tetragonal YSc₂InN₄ (#99), +0.75% biaxial strain parallel to (001) by DFT (PBEsol) -> volume 12.5 Å³ per atom
orthorhombic WAg₃ (#47) by r2SCAN meta-GGA -> volume 16.8 Å³ per atom
InAl5P6 (P3m1) by PET-OMat-S (machine-learned potential) -> volume 21.7 Å³ per atom
tetragonal Sc₂HfAlN (#123) by DFT-LDA -> volume 16.1 Å³ per atom
rhombohedral BaCN₂ (barium carbodiimide) (#166), +1% biaxial strain parallel to (0001) by HSE06 hybrid DFT -> volume 20.7 Å³ per atom
monoclinic Y₄AsP₂Se (#10) by r2SCAN meta-GGA -> volume 23.6 Å³ per atom
monoclinic ZrTi₃Si₄ (#8), uniaxial [100] strain of -2% by r2SCAN+D3(BJ) -> volume 15.1 Å³ per atom
rhombohedral Ge₃Si₇ (#160) by DFT (PBEsol) -> volume 20.8 Å³ per atom
orthorhombic Ti₃MoSi₂ (#42) by HSE06 hybrid DFT -> volume 14.9 Å³ per atom
tetragonal Pb₃SnTe₄ (#123) by r2SCAN meta-GGA -> volume 34.3 Å³ per atom
orthorhombic indium orthovanadate by DFT (PBEsol) -> volume 13.6 Å³ per atom [measured: volume 13.53 Å³/atom (diffraction)]
tetragonal MgZnO₂ (#115) by DFT (PBEsol) -> volume 11.8 Å³ per atom